First-principles data

r2SCAN+U run on MnCu3O4 (Cc, #9) finished: calculated density = 6.21 g/cm^3, energy relative to the most stable decomposition products = 111 meV per atom
r²SCAN run on In2HfTi2Mo4S14 (P21) finished: volume per atom = 25.2 A^3/atom
r2SCAN+U+rVV10 run on Cr3Si4O12 (P1, #1) finished: calculated energy band gap = 0.95 eV
r2SCAN+rVV10 run on RuBi2O7 (Cmcm, #63) finished: E_form = -1.02 eV per atom
r2SCAN+rVV10 run on TlCrTe2 (Fd-3m) finished: shear modulus = 25 GPa, modulus of elasticity = 63 GPa
r2SCAN+U run on W2O5 (P2/m, #10) finished: magnetization M = 0.00 μ_B/atom
r²SCAN run on NiMnGe (F-43m, #216), (311) slab finished: surface formation energy = 1.48 J m-2
PBEsol+DMFT at 600 K, paramagnetic run on CoGeS3 (P42/mnm), double counting: following, bands: pbesol, kelvin: 600 finished: DMFT band gap in the paramagnetic phase = 1.9 eV, DMFT long-time local moment along one axis in the paramagnetic state, maximum over sites = 2.74 μ_B, largest equal-time local moment ⟨m_z²⟩^(1/2) from dynamical mean-field theory (DMFT) = 2.80 μ_B
r2SCAN+U run on 6H-MnSrO3 finished: calculated density = 5.56 g/cm^3, energy relative to the most stable decomposition products = 7 meV per atom
r²SCAN run on MoZnN2 (P63/mmc, #194) finished: volume per atom = 9.9 A^3/atom
a learned potential, quasi-harmonic to first order, on a structure that the potential relaxed and DFT didn't run on HfSr2S4 (Pbam, #55) finished: direction-averaged linear CTE at room temperature (MLIP) = 12.9 ppm/°C, linear thermal expansivity α averaged over 300–1000 K with a machine-learned force field = 13.5 ppm/°C, mean Grüneisen constant at room temperature using a machine-learned force field = 1.49, thermal pressure coefficient at room temperature from a machine-learning potential = 2.33 MPa/K, α_a(300 K) from a machine-learned interatomic potential = 9.9 ppm/°C, b-axis CTE at room temperature (ML potential) = 15.9 ppm/°C
HSE06 run on beta-Ge3N4 (P63/m, #176) finished: B (HSE06) = 203 GPa, shear modulus (HSE06) = 90 GPa, E (HSE06) = 235 GPa [expt.: bulk modulus 218 GPa (β); Ge3N4 (Fd-3m): shear modulus 188 GPa (laser ultrasonics)]
the learned potential PET-MAD, at its own relaxed structure and not DFT's run on ZnSbAs (P41212, #92) finished: equilibrium volume predicted by a machine-learned interatomic potential = 27.21 A^3/atom, formation energy from a machine learning potential at its own optimized geometries = -0.144 eV per atom, machine-learned force field energy above the hull of competing phases at MLFF-optimised geometries = 11 meV per atom
r2SCAN+rVV10 run on TaYF8 (I212121, #24) finished: calculated energy band gap = 5.29 eV
r2SCAN+U run on SrNi2P2O8 (R-3, #148) finished: calculated energy band gap = 4.34 eV
r2SCAN+U run on CuPrO3 (Pnma, #62) finished: calculated density = 7.33 g/cm^3, energy relative to the most stable decomposition products = 23 meV per atom
r²SCAN run on Pb5NiHo (I4/mcm, #140) finished: E_form = -0.11 eV per atom
r2SCAN+rVV10 run on Li2CdSnTe4 (Pmn21) finished: volume per atom = 32.6 A^3/atom
r²SCAN run on TlOsO3 (P63/mmc) finished: E_form = -0.98 eV per atom
r2SCAN+U run on FeGaAlRhO6 (P3m1) finished: calculated density = 5.73 g/cm^3, energy relative to the most stable decomposition products = 79 meV per atom
r²SCAN run on RaSiF6 (F-43m, #216), (110) slab finished: IP = 9.14 eV
r²SCAN run on AlZnAsTe (R3m, #160) finished: E_form = -0.55 eV per atom
r²SCAN run on rhombohedral AlBiO3 (R3c, #161) finished: bulk modulus = 133 GPa
r²SCAN run on Pt3Zr (R-3m, #166) finished: bulk modulus = 241 GPa
r²SCAN run on V6Ta2La3SrNa4O24 (C2, #5) (remark: the magnetic order is undecided) finished: magnetization M = 0.17 μ_B/atom
r²SCAN run on GaNi2Ta3 (C2/m, #12) finished: E_form = -0.33 eV per atom
r2SCAN+U+rVV10 run on CrCuF8 (Cmcm, #63) finished: E_form = -2.00 eV per atom
r²SCAN run on SrLaYBiSe6 (P21/c) finished: volume per atom = 27.8 A^3/atom
r2SCAN+U run on Mg9V16O25 (C2/m) finished: maximum on-site magnetic moment = 2.20 μ_B, μ_0M = 0.00 T, FM stabilisation energy against the most favourable competing order = -275 meV per magnetic atom
r²SCAN run on Ca4SiO2 (Amm2) finished: E_form = -1.98 eV per atom
r2SCAN+U run on FeBiCaO4 (Pca21, #29) finished: E_form = -2.02 eV per atom
r2SCAN+rVV10 run on CrThS3 (Pnma), (100) surface finished: surface formation energy = 0.99 J m-2